Rb4Pb9 (P21/m): theory against experiment

### Volume
| source | value | notes |
|---|---|---|
| r²SCAN | 42.49 Å³/atom | calculated |
| measured | 40.26 Å³/atom | diffraction |